[PBEsol] cubic Ag2Na in Fd-3m: theoretical Eg = 0.00 eV; vs observed: band gap = 0 eV (a metal, no gap)
[revPBE] cubic GaNb6Sn in Pm-3 (remark: doubtful: the k-mesh, or the interpolation on it, may be too coarse): electronic DOS in a window of about ±0.2 eV centered on the Fermi energy = 1.575 states/eV per atom
[MEAM (force field)] hcp Ir in P63/mmc, +3% isotropic strain within the (11-20) plane: V/N = 14.8 Å³/atom; vs observed: unstrained Ir (Fm-3m): volume = 14.15 Å³/atom (diffraction)
[r2SCAN] tetragonal AlCeSn in I41md, -2.4% isotropic strain within the (001) plane: theoretical Eg = 0.00 eV
[WC] MnBiSbTe4, sheet: maximum local spin moment = 4.210 Bohr magnetons
[PBE+D3(BJ)] 2H-WSe2 in P63/mmc: lattice parameter a = 3.277 Å, unit-cell edge length c = 12.77 Å, mass per unit volume = 9.553 g/cm³, mean distance to the closest neighbouring atom = 2.534 Å, minimum first-shell distance around Se = 2.534 Å, maximum first-shell Se–neighbour separation r_max = 2.534 Å; vs observed: a = 3.29, c = 12.95 Å (hexagonal), density = 9.32 g/cm³
[PBEsol] orthorhombic Si4TiV in Amm2, -2.4% isotropic strain within the (010) plane: direction-averaged in-plane stress σip (positive for tension) = -6.434 GPa
[LDA] Sr2TiZrO6 in P4mm: theoretical smallest direct gap = 2.586 eV